DFT (r2SCAN) run on CuNb (space group No. 194) finished: volume = 16 Å³ per atom
DFT-PBEsol run on Al2PAs (space group P3m1), +1.2% biaxial strain in the (0001) plane finished: transverse speed of sound in a polycrystal = 3.683 km/s, elastic Debye temperature = 435.1 K
DFT-PBEsol run on GaAg₂Au (space group No. 187) finished: elastic constant C44 = 30.15 GPa, Drude plasma energy (mean over directions) = 7.073 eV, Drude plasma energy (in the basal plane) = 7.225 eV, Drude plasma energy (along c) = 6.758 eV, resistivity times mean free path, ρλ (mean over directions) = 11.19 10⁻¹⁶ Ω m², resistivity times mean free path, ρλ (in the basal plane) = 10.22 10⁻¹⁶ Ω m²
DFT (r2SCAN) run on tetragonal LaC₂ (remark: without LO-TO splitting) finished: top optical phonon = 1690 cm⁻¹
DFT-PBEsol run on MoSiC2 (space group P63mc) finished: energy of formation = 0.3 eV per atom
HSE06@PBE run on ZnK₄As₂ (space group No. 166), at 1.5 GPa finished: computed band gap = 1.5 eV
DFT-PBE run on body-centered tetragonal In, +3% uniaxial strain along [100] finished: volume = 28 Å³ per atom [experimental value: unstrained In (I4/mmm): volume = 25.49 Å³/atom (diffraction)]
DFT-PBEsol run on WNbCSi (space group Pmm2) (remark: without LO-TO splitting) finished: top optical phonon = 659 cm⁻¹
r²SCAN+rVV10 run on Y₂Si (space group No. 166) finished: density of states within about 0.2 eV of the Fermi level = 0.844 states/eV per atom, mean Fermi velocity = 2.830 10⁵ m/s
PET-OMAD-S (machine-learned potential) run on CuScAs₂ (space group No. 129) finished: bulk modulus = 99 GPa
DFT (LDA) run on TiAgIrAl (space group F-43m) finished: lowest optical phonon at the zone centre (negative if imaginary) = 89.24 cm⁻¹
PBE+D3(BJ) run on 2H-SnS2 (space group P-3m1) finished: elastic constant C33 = 29.77 GPa, elastic constant C44 = 11.26 GPa, Poisson's ratio (Hill average) = 0.234 [experimental value: C33 = 39 GPa (2H (also labelled 1T), trigonal berndtite, single crystal, 295 K, rho*v_L^2 from time-domain Brillouin scattering velocity)]